First-principles data

Q: What does r²SCAN+rVV10 give for C12H16CdN2S8 [C2/m] (+1.6% biaxial strain parallel to (010), zero out-of-plane strain)?
A: The electron effective mass is 1.94 m_e.

Q: What does MACE-MPA-0 (machine-learned potential) give for AlFeRuCr [F-43m]?
A: The longitudinal speed of sound in a polycrystal is 6.203 km/s, the transverse speed of sound in a polycrystal is 3.293 km/s and the elastic Debye temperature is 468.5 K.

Task: estimate the hybrid DFT (HSE06) result for HfPd5Al4 [P4/mmm].
Answer: volume 14.9 Å³/atom

Q: What does PET-OMAD-S+D3(BJ) (machine-learned potential) give for C54H58Sn2 [P-1]?
A: The lowest optical phonon at the zone centre (negative if imaginary) is 26.55 cm⁻¹.

Q: What does DFT (r2SCAN) give for AuNi2Zr5 [P-4m2]?
A: The density of states within about 0.2 eV of the Fermi level is 0.746 states/eV per atom.

Q: What does RS-DDH give for PbMg2Cl6 [P-31m]?
A: The theoretical smallest direct gap is 6.256 eV.

Q: What does SevenNet-0 (machine-learned potential) give for BaCu2O3 [Cmmm] (-1% biaxial strain in the (001) plane)?
A: The energy relative to the unstrained cell is 3.033 meV/atom and the mean in-plane stress, positive in tension is -3.200 GPa.

Q: What does HSE12s give for InAlPSb [P21/m] (+1% biaxial strain in the (001) plane)?
A: The theoretical band gap is 0.00 eV.

Q: What does hybrid DFT (HSE06) give for IrTeBr [R3m]?
A: The theoretical smallest direct gap is 2.239 eV and the hole mass (harmonic mean over directions) is 0.724 m_e.

Q: What does DFT (PBEsol) give for Sc6Zn5Al [Cmmm]?
A: The formation energy is -0.40 eV/atom.

Q: What does OFR2 give for HgSnPb3Te5 [R3m]?
A: The formation energy is -0.33 eV/atom.

Q: What does hybrid DFT (HSE06) give for Zn2Cd4S3Te3 [Cm] (-0.5% (001) biaxial strain)?
A: The lattice constant a is 22.66 Å, the lattice constant b is 4.233 Å, the lattice constant c is 6.952 Å, the density is 5.275 g/cm³, the mean distance to the nearest neighbour is 2.542 Å and the shortest distance from S to its first shell of neighbours is 2.441 Å.

Task: estimate the hybrid DFT (HSE06) result for Mg3La3NiPd2 [P-62m] (+2% biaxial strain in the (10-10) plane).
Answer: density of states within about 0.2 eV of the Fermi level 0.593 states/eV per atom, energy relative to the unstrained cell 3.418 meV/atom and mean in-plane stress, positive in tension 1.145 GPa

Task: estimate the PET-OMat-S (machine-learned potential) result for AuAg4In [Cmmm].
Answer: bulk modulus 86 GPa

Q: What does rMS-RPBEl give for CrPd3 [I4/mmm] (-2.4% biaxial strain in the (001) plane)?
A: The density of states within about 0.2 eV of the Fermi level is 1.141 states/eV per atom, the spin polarisation near the Fermi level is 58.04 % and the largest spin moment on one atom is 3.261 μB.

Q: What does B3PW91 give for InBiSi2O7 [C2]?
A: The theoretical smallest direct gap is 5.127 eV and the median energy of the optical transitions is 10.93 eV.

Task: estimate the SCAN0 result for NiAs-type MgTe [P63/mmc] (+1% uniaxial strain along [1-100], other dimensions held).
Answer: theoretical smallest direct gap 3.745 eV, energy relative to the unstrained cell 0.609 meV/atom and uniaxial stress, positive in tension 0.849 GPa
Experimentally, unstrained MgTe (F-43m) has a band gap of 3.5 eV (quoted in the Experimental column of Table 1).

Q: What does DFT (r2SCAN) give for RuW6Ta [P4/mmm]?
A: The density is 18.12 g/cm³, the mean distance to the nearest neighbour is 2.739 Å, the lattice constant a is 4.479 Å, the lattice constant c is 6.329 Å and the mean distance from the Ru site to its 8 nearest neighbours is 2.737 Å.

Q: What does WC give for LiSc2Mg2 [I4/mmm] (+3% biaxial strain parallel to (100), zero out-of-plane strain)?
A: The density of states within about 0.2 eV of the Fermi level is 1.115 states/eV per atom.

Q: What does hybrid DFT (HSE06) give for InScS2 [P63/mmc] (+0.5% (10-10) biaxial strain)?
A: The volume is 22.8 Å³/atom.

Task: estimate the DFT (r2SCAN) result for Ag7Cu3 [C2/m] (at 4 GPa).
Answer: volume 15.1 Å³/atom

Q: What does OFR2 give for B2 PdMn (+2.4% biaxial strain parallel to (001), zero out-of-plane strain) (remark: not the ground state)?
A: The density of states within about 0.2 eV of the Fermi level is 0.508 states/eV per atom, the mean Fermi velocity is 5.456 10⁵ m/s, the spin polarisation near the Fermi level is -44.88 %, the largest spin moment on one atom is 4.051 μB and the mean in-plane stress, positive in tension is 5.176 GPa.
As measured, unstrained PdMn (CuAuI type, P4/mmm) has an ordered moment of 4.4 μB (for Mn, 298 K, neutron diffraction).

Q: What does hybrid DFT (HSE06) give for Hf2ZrSiC4 [P3m1] (P3m1 order with 30% unlike pairs)?
A: The volume is 14.6 Å³/atom.

Q: What does GW (G0W0@r²SCAN) give for GaScLa2O6 [C2/m]?
A: The theoretical band gap is 5.71 eV.

Task: estimate the DFT (r2SCAN) result for In7Ti [Fm-3m].
Answer: formation energy 0.04 eV/atom

Q: What does rev-vdW-DF2 give for La6SiC2I6 [C2/m]?
A: The formation energy is -1.20 eV/atom.

Task: estimate the MACE-MPA-0 (machine-learned potential) result for AuBiF6 [Fm-3m].
Answer: bulk modulus 64 GPa

Task: estimate the hybrid DFT (HSE06) result for K3CsS2 [P-4m2].
Answer: theoretical band gap 2.90 eV

Task: estimate the DFT (r2SCAN) result for InNiTlF6 [P312].
Answer: formation energy -2.43 eV/atom

Q: What does hybrid DFT (HSE06) give for Ag2BaSiO3Se [Cmm2] (+2% (100) biaxial strain)?
A: The theoretical smallest direct gap is 1.494 eV, the energy relative to the unstrained cell is 3.116 meV/atom and the mean in-plane stress, positive in tension is 1.319 GPa.

Task: estimate the DFT (PBEsol) result for zirconium germanate [Cmmm].
Answer: volume 11.1 Å³/atom
In the lab, ZrGeO4 (I41/a) shows a volume of 10.41 Å³/atom (diffraction).

Q: What does GW (G0W0@r²SCAN) give for Cd2Ba7Li2P12O40 [P-1]?
A: The theoretical smallest direct gap is 6.816 eV.